Calculations on MgZnHgTe3 (C222) with r²SCAN+D3(BJ)-ATM (remark: doubtful: it includes the strain energy of another functional's geometry) yield an energy relative to the Imm2 ordering of -0.470 meV atom⁻¹.
With DFT (PBEsol), we obtain for GePb2C2 (R3m) a density of states N(E) averaged over approximately E_F ± 0.2 eV of 0.199 states/eV per atom.
Calculations on Li2AgBi (F-43m) with WC yield a computed band-gap energy of 0.00 eV.
In the lab, unstrained AlN (2H, P63mc) shows a band gap of 6.2 eV (direct). Calculations on wurtzite aluminium nitride (biaxial ε_∥ = +0.75%, (0001) plane) with r²SCAN+D3(BJ) yield a computed band-gap energy of 4.80 eV.
Calculations on MnFePd3Ni3 (P4mm) (-1% biaxial strain in the (001) plane) with DFT-LDA yield a density of states N(E) averaged over approximately E_F ± 0.2 eV of 0.744 states/eV per atom, a spin polarization near the Fermi level of -30.30 % and a largest local magnetic moment (spin contribution) of 3.480 μ_B.
With DFT-LDA, we obtain for FeTaS4 (Cmmm) a density of states N(E) averaged over approximately E_F ± 0.4 eV of 0.693 states/eV per atom and a largest local magnetic moment (spin contribution) of 1.141 μ_B.
Calculations on ordered In0.2Ga0.8As0.2Sb0.8 (R3m) with DFT (PBE) yield a cell volume per atom of 30.0 A^3/atom.
With DFT-LDA, we obtain for RbW2O6 (Fd-3m) (biaxial ε_∥ = +0.8%, (001) plane) a calculated density of 6.730 g cm⁻³, a mean NN distance of 2.061 Å, a shortest O nearest-neighbour distance of 1.917 Å, a longest O bond length in the first coordination shell of 1.927 Å and a strain along the (001) plane normal of -0.597 %.
Calculations on EuPd2Sn2 (P4/nmm) with SevenNet-0 (machine-learned potential) yield a cell volume per atom of 23.4 A^3/atom.
Calculations on Sn6SiC5 (Cm) (at 4 GPa) with DFT (PBEsol) yield a density of states N(E) averaged over approximately E_F ± 0.4 eV of 0.268 states/eV per atom.
Calculations on TaMoN (P3m1) with DFT (PBEsol) yield a calculated density of 12.71 g cm⁻³, a mean NN distance of 2.122 Å, a unit-cell parameter a of 3.068 Å, a lattice constant c of 4.664 Å and a ⟨d⟩ from the Ta site to its 3 NNs of 2.140 Å.
With DFT (PBE), we obtain for Li2SrHfGe2 (P-62m) a computed band-gap energy of 0.00 eV.
With PBE+D3(BJ), we obtain for Al4Se3S (P3m1) (remark: doubtful) a cell volume per atom of 23.8 A^3/atom.
In experiments on ScN (Fm-3m), the highest zone-centre phonon is 340.7 cm⁻¹ (film, spectroscopic ellipsometry). Calculations on layered hexagonal scandium(III) nitride with DFT (PBEsol) (remark: without LO-TO splitting) yield a highest optical phonon frequency at Γ of 502 1/cm.
Experimentally, AuAl2 (Fm-3m) has a volume of 18.00 Å³/atom (diffraction). With DFT (PBE), we obtain for purple gold (AuAl2) a cell volume per atom of 18.4 A^3/atom.
With DFT-LDA, we obtain for SnMoS2Se2 (P-6m2) (biaxial ε_∥ = +1%, (0001) plane) (remark: without LO-TO splitting) a highest optical phonon frequency at Γ of 355 1/cm.